Formula, Symmetry, Case, Functional, Remark, Volume [Å³ per atom], lab value
Mn3Co3Ni2, #71, -, PBEsol, -, 10.9, -
Ta3Cr4, I4/mmm, -, HSE06, -, 14.1, -
InVO4, #63, +3% equibiaxial strain in (001), PBEsol, -, 14.1, unstrained InVO4 (Cmcm): volume 13.53 Å³/atom (diffraction)
Sn3Ge3Se5Te, #99, -, HSE06, -, 26.0, -
CoAg, P3m1, -, PBEsol, -, 13.7, -
Pd4In3Sb, Cmmm, -, PBEsol, -, 19.2, -
NbMoCu3Al3, #25, uniaxially strained by -1.2% along [001], PET-OMAD-S (machine-learned potential), -, 14.1, -
TiIn3C3, #194, -, HISS, "doubtful: a missing or small moment may come from starting with too little spin, or none", 15.0, -
MnVPt6Ni, #42, -, r²SCAN, doubtful, 14.4, -
Ti5C4N, Immm, -, MACE-MPA-0 (machine-learned potential), -, 10.1, -
V2MoSe6, P-1, -, rVV10, -, 21.1, -
HfSi3O8, #12, -, PET-OMat-S (machine-learned potential), -, 9.1, -
Sr6TaO8, Fm-3m, -2% biaxial strain in the (001) plane, PBEsol, -, 16.7, -
gamma-Si3N4, #227, uniaxially strained by -0.8% along [110], HSE06, -, 8.1, unstrained Si3N4 (P63/m): volume 10.42 Å³/atom (diffraction)
ordered Al0.5Ga0.5N, #156, uniaxially strained by -2.4% along [11-20], r²SCAN, -, 10.8, -
ullmannite-type IrBiSe, -, uniaxially strained by +0.8% along [111], HSE06, -, 21.0, -